wurtzite BeO (space group P63mc), at 12 GPa by PET-OMAD-S (machine-learned potential) (remark: without LO-TO splitting) => highest-frequency Γ mode without LO–TO splitting 902 cm⁻¹; vs experiment: BeO (bromellite, P63mc) at ambient pressure: highest zone-centre phonon 1097 cm⁻¹ (Raman)
A15 GeV₃ (space group Pm3̄n) by DFT (PBEsol) (remark: without LO-TO splitting) => highest-frequency Γ mode without LO–TO splitting 279 cm⁻¹
cubic BaF2 (space group Fm-3m) by DFT (PBEsol) (remark: without LO-TO splitting) => highest-frequency Γ mode without LO–TO splitting 248 cm⁻¹; vs experiment: highest zone-centre phonon 240.9 cm⁻¹ (fluorite, single crystal, 300 K, Raman spectroscopy)
rutile SnO2 (space group P42/mnm), -1% uniaxial strain along [001] by PET-MAD-S 1.6 (machine-learned potential) (remark: without LO-TO splitting) => highest-frequency Γ mode without LO–TO splitting 761 cm⁻¹; vs experiment: unstrained SnO2 (rutile, P42/mnm): highest zone-centre phonon 779.2 cm⁻¹ (powder, Raman)
cubic perovskite potassium calcium fluoride by r2SCAN meta-GGA (remark: without LO-TO splitting) => highest-frequency Γ mode without LO–TO splitting 455 cm⁻¹
N₂TiW (space group P6̄m2) by PET-OMAD-S (machine-learned potential) (remark: without LO-TO splitting) => highest-frequency Γ mode without LO–TO splitting 624 cm⁻¹
Al₂RhTa (space group P4/mmm), in the TaRhCo₂ lattice by PET-OMat-S (machine-learned potential) (remark: without LO-TO splitting) => highest-frequency Γ mode without LO–TO splitting 452 cm⁻¹
half-Heusler HfPdSn (space group F-43m) by DFT (PBEsol) (remark: without LO-TO splitting) => highest-frequency Γ mode without LO–TO splitting 193 cm⁻¹
AlB2-type VB2 (space group P6/mmm) by DFT (PBEsol) (remark: without LO-TO splitting) => highest-frequency Γ mode without LO–TO splitting 945 cm⁻¹
RhRu₂Ta (space group P4/mmm) by PET-OMat-S (machine-learned potential) (remark: without LO-TO splitting) => highest-frequency Γ mode without LO–TO splitting 205 cm⁻¹
LiGaSb (space group P63/mmc) by PET-OMAD-S (machine-learned potential) (remark: without LO-TO splitting) => highest-frequency Γ mode without LO–TO splitting 330 cm⁻¹
ordered Cd₀.₅Zn₀.₅Te (space group P4̄m2) by DFT (PBEsol) (remark: without LO-TO splitting) => highest-frequency Γ mode without LO–TO splitting 175 cm⁻¹